DFT results

1. hexagonal diamond silicon [P6_3/mmc]: GFN1-xTB (tight binding) elastic stiffness coefficient c44 34.63 GPa, Poisson's ratio (Hill) 0.272, HV (empirical estimate) 6.741 GPa, polycrystalline longitudinal sound velocity 8.201 km/s, shear sound speed (polycrystalline) 4.592 km/s, Debye temperature ΘD from the average sound velocity 542.8 K [lab value: Si (Fd-3m): Poisson's ratio 0.28 (298 K), microindentation hardness 1150 kgf/mm², longitudinal speed of sound 9101 m/s, transverse speed of sound 5.84 km/s (approximate); Si (diamond, Fd-3m): Debye temperature 645 K (300 K)]
2. AlGa4InN6 [P3m1], uniaxial [0001] strain of -3%, laterally clamped: GFN1-xTB (tight binding) elastic strain energy 7.445 meV per atom, longitudinal stress in uniaxial tension (+) or compression (−) -6.046 GPa
3. Cu4LaCe [F-43m]: DFT (PBEsol) electronic DOS in a window of about ±0.2 eV centered on the Fermi energy 1.499 states/eV per atom, spin polarisation near the Fermi level 8.67 %, largest on-site spin moment 0.506 μ_B
4. germanium monosulfide, ultrathin sheet, ε_biax = -2% in plane: DFT (PBE) lowest zone-center optical phonon frequency (negative if imaginary) 81.63 1/cm
5. ZnGeO2 [Cmc2_1]: rev-vdW-DF2 calculated minimum vertical band gap 2.049 eV
6. TiP2S6 [Fdd2]: DFT (PBE) lattice constant a 8.221 Å, cell parameter along the b axis 11.48 Å, cell length c 21.33 Å, D_calc 1.993 g/cm^3, average nearest-neighbor distance ⟨dNN⟩ 2.085 Å [lab value: a = 7.44, b = 10.842, c = 21.535 Å (diffraction, on the paper's own axes)]
7. GaAlHgSe4 [I-4]: DFT (r2SCAN) electron effective mass m* 0.18 m₀
8. VNbS4 [Pmma]: BLYP (remark: doubtful: it includes the strain energy of another functional's geometry) formation energy -0.7 eV/atom
9. Al2TiLaO6 [Imm2]: DFT (PBEsol) formation energy -3.1 eV/atom
10. indium monoselenide [I4/mcm]: DFT (r2SCAN) cell volume per atom 28 Å³ per atom
11. Zn6HgCdS8 [P3m1], +2.25% shear deformation between [11-20] and [1-100]: Stillinger-Weber (force field) elastic strain energy 1.062 meV per atom, stress in shear 0.710 GPa
12. HfTiPb2O6 [P4/mmm], at 4 GPa: DFT (r2SCAN) volumetric change -2.031 %
13. Sn2NiCuAg4 [Pm]: DFT (PBE) electronic DOS in a window of about ±0.2 eV centered on the Fermi energy 0.393 states/eV per atom
14. HfZrSi2O8 [Cmm2], on the lattice of HfZrTi2O8: DFT (PBE) calculated minimum vertical band gap 2.724 eV
15. CdZn3Te4 [Cm], at 12 GPa: DFT (PBE) hole effective mass (harmonic mean over directions) 0.213 m₀
16. AgNiAl3 [P3m1]: DFT (PBE) cell volume per atom 16 Å³ per atom